{"compound": "Ru2Ge3", "space_group": "P-4c2, #116", "method": "PBE0", "cell parameter a [angstrom]": 5.705, "lattice parameter c [angstrom]": 9.227, "experimental value": "a = 5.709 Å (tetragonal Ru2Si3 type, x-ray diffraction)"}
{"compound": "B1 KF", "method": "revPBE+D3", "elastic stiffness constant C33 [GPa]": 62.3, "elastic stiffness constant C44 [GPa]": 12.1, "elastic stiffness constant C66 [GPa]": 12.1, "experimental value": "C44 12.5 GPa (rocksalt)"}
{"compound": "K2AgVS4", "space_group": "Fddd, #70", "method": "vdW-DF-cx", "formation energy from the elements [eV/atom]": -0.99}
{"compound": "A-type Ce2O3", "method": "r2SCANh", "spin magnetic moment μ_S on the cerium atom [Bohr magnetons]": 0.92}
{"compound": "BaMn2Sb2", "space_group": "I4/mmm, #139", "method": "rev-vdW-DF2", "compressional wave velocity v_p [km s⁻¹]": 3.34, "transverse sound velocity v_t [km s⁻¹]": 1.83, "Debye temp. [K]": 203, "experimental value": "Debye temperature 202 K (tetragonal ThCr2Si2-type, calorimetric, heat capacity)"}
{"compound": "Pb2V2O5(SeO3)2", "space_group": "P-1, #2", "method": "HSEsol", "formation energy from the elements [eV/atom]": -1.62}
{"compound": "pyrite-type NiSe2", "space_group": "Pa-3", "method": "PBE", "compressional wave velocity v_p [km s⁻¹]": 4.49, "transverse sound velocity v_t [km s⁻¹]": 2.38, "Debye temp. [K]": 306, "experimental value": "Debye temperature 297 K (calorimetric)"}
{"compound": "BaSm2Ti4O12", "space_group": "Pm", "method": "LDA", "volume per atom [A^3/atom]": 11.7}
{"compound": "filled skutterudite CeFe4P12", "space_group": "Im-3", "method": "LDA", "spin magnetic moment μ_S on the cerium atom [Bohr magnetons]": 0.00}
{"compound": "NaVSi2O6", "space_group": "C2/c", "method": "PET-OMat, Reuss's bound at 300 K, on a structure that the potential relaxed and DFT didn't", "B_0 [GPa]": 112, "experimental value": "bulk modulus 114.7 GPa (single crystal, single-crystal XRD in diamond-anvil cell to 11 GPa)"}
{"compound": "double perovskite Ca3WO6", "method": "r2SCAN+D3", "cell parameter a [angstrom]": 5.507, "lattice parameter b [angstrom]": 5.796, "lattice parameter c [angstrom]": 9.652, "unit-cell angle β [degrees]": 124.47, "experimental value": "a = 5.54, b = 5.79 Å (powder XRD, on the paper's own axes)"}
{"compound": "Cs2CO3", "space_group": "P21/c, #14", "method": "optB86b-vdW", "formation energy from the elements [eV/atom]": -1.89, "experimental value": "formation enthalpy -1.9837 eV/atom (298 K)"}
{"compound": "double perovskite Ba2CoWO6", "method": "r2SCAN", "atomisation energy per atom [eV/atom]": 6.00}
{"compound": "Ag8GeS6", "space_group": "Pna21, #33", "method": "optB88-vdW", "remark": "it relaxed far from the starting structure", "cell parameter a [angstrom]": 15.289, "lattice parameter b [angstrom]": 7.518, "lattice parameter c [angstrom]": 10.666, "experimental value": "a = 15.147, b = 7.47, c = 10.585 Å (298 K, powder XRD, on the paper's own axes)"}
{"compound": "Sr2YTaO6", "space_group": "P21/c, #14", "method": "B3LYP", "total (electronic + ionic) dielectric constant": 28.0, "experimental value": "Sr(Y0.5Ta0.5)O3 (alloy, perovskite): static permittivity 28 (ceramic, microwave frequency)"}
{"compound": "perite PbBiO2Cl", "system": "geometry: r2SCAN", "method": "DD-r2SCANH with spin-orbit coupling", "calculated smallest direct band-gap energy E_g,dir [eV]": 3.55, "experimental value": "optical gap 2.45 eV (at an unstated temperature, by diffuse reflectance, on a powder)"}
{"compound": "carlinite (Tl2S)", "method": "HSE06", "volume per atom [A^3/atom]": 32.2, "experimental value": "volume 28.71 Å³/atom (diffraction)"}
{"compound": "hexagonal Pr2O3", "method": "PBE+D3", "formation energy from the elements [eV/atom]": -3.32, "experimental value": "formation enthalpy -432.5 kcal/mol (hexagonal, 298 K)"}
{"compound": "TbFeO3", "space_group": "Pnma", "method": "BLYP", "cell parameter a [angstrom]": 5.731, "lattice parameter b [angstrom]": 7.746, "lattice parameter c [angstrom]": 5.369, "experimental value": "a = 5.33, b = 5.6, c = 7.65 Å (orthorhombic perovskite, single crystal, 300 K, Pbnm setting, x-ray diffraction, on the paper's own axes)"}
{"compound": "β-HfB2O5", "method": "AM05", "cell parameter a [angstrom]": 4.379, "lattice parameter b [angstrom]": 6.898, "lattice parameter c [angstrom]": 8.971, "unit-cell angle β [degrees]": 90.61, "experimental value": "a = 4.385, b = 6.906, c = 8.976 Å (X-ray diffraction, on the paper's own axes)"}
{"compound": "β-KBiSe2", "method": "r2SCAN+rVV10", "atomisation energy per atom [eV/atom]": 3.15}
{"compound": "chalcostibite CuSbS2", "method": "PBE+D3", "cell parameter a [angstrom]": 6.022, "lattice parameter b [angstrom]": 3.767, "lattice parameter c [angstrom]": 14.192, "experimental value": "a = 6.016, b = 3.797, c = 14.499 Å (powder XRD, on the paper's own axes)"}
{"compound": "dimorphite (As4S3)", "method": "LAK", "cell parameter a [angstrom]": 9.378, "lattice parameter b [angstrom]": 8.367, "lattice parameter c [angstrom]": 10.551, "experimental value": "a = 11.21, b = 9.9, c = 6.58 Å (diffraction, on the paper's own axes)"}
{"compound": "orthorhombic YFeO3", "system": "after r2SCAN+U structural relaxation", "method": "B3LYP", "calculated smallest direct band-gap energy E_g,dir [eV]": 3.55, "experimental value": "band gap 2.6 eV (n-type)"}